- BaF2FeO4P (space group No. 14): r²SCAN+U bulk modulus 86 GPa
- InSbS4 (space group P2/m): r²SCAN+rVV10 electrons per atom (filled shells, In 5s) 0.9, band centre from the valence band top (filled shells, In 5s) -6.03 eV, electrons per atom (filled shells, In 5p) 1.6, electrons per atom (filled shells, Sb 5s) 1.4, band centre from the valence band top (filled shells, Sb 5s) -10.12 eV, electrons per atom (filled shells, Sb 5p) 2.5
- La5Si4 (space group P41212): DFT-r2SCAN volume 28 Å³ per atom; vs observed: volume = 27.78 Å³/atom (diffraction)
- IrRh3Si4Y2 (space group No. 115): DFT-r2SCAN states at the Fermi level per eV per atom of its element (Y 4d) 0.61, states at the Fermi level per eV per atom of its element (Rh 4d) 0.38, states at the Fermi level per eV per atom of its element (Ir 5d) 0.32, states at the Fermi level per eV per atom of its element (Si 3p) 0.23
- ScPtIn5 (space group P4/mmm): DFT-r2SCAN reflectance (450 nm) 56 %, reflectance (550 nm) 63 %, reflectance (633 nm) 63 %, reflectance (650 nm) 63 %
- Ag2Cl6RbSb (space group No. 146): r²SCAN+rVV10 shifted to the HSE06 gap refractive index at long wavelengths 1.95, electronic permittivity 3.79, refractive index at 589 nm 2.01, birefringence at long wavelengths 0.037, birefringence at 589 nm 0.047, Abbe number 19
- MgTi8S16 (space group P-3m1): DFT-HSE06 computed band gap 0.0 eV
- Gd3O10U2 (space group No. 8): r²SCAN+U nearest neighbours (U–O) 2.14 Å, nearest neighbours (Gd–O) 2.34 Å
- Al3Au2Sr (space group No. 12): DFT-r2SCAN field gradient Vzz (Sr) 3.47 ×10²¹ V/m², field gradient's asymmetry (Sr) 0.03, quadrupole coupling size (Sr) 25.6 MHz, highest NQR line (Sr) 4.27 MHz
- La2MgRh2 (space group No. 71): DFT-r2SCAN interband ε2 (3 eV) 19, interband ε2 (5 eV) 7.5
- β-Ag2CdI4 (space group No. 121): r²SCAN+rVV10 shifted to the HSE06 gap refractive index at 589 nm (across c) 2.24, refractive index at 589 nm (along c) 2.22
- CuGdPbSe3 (space group No. 63): r²SCAN+rVV10 field gradient Vzz (Pb) -9.27 ×10²¹ V/m², field gradient's asymmetry (Pb) 0.37, field gradient Vzz (Gd) -2.39 ×10²¹ V/m², field gradient's asymmetry (Gd) 0.85, quadrupole coupling size (Gd) 73.4 MHz, highest NQR line (Gd) 40.9 MHz